Computed values

1. CaTiO3 [R-3]: GGA-PBEsol cell volume per atom 12 Å³/atom [observed: CaTiO3 (Pnma): volume = 11.18 Å³/atom (298 K, diffraction)]
2. Ag2TiMoO6 [P4/mmm]: CHGNet 0.3.0 (machine-learned potential) cell volume per atom 12 Å³/atom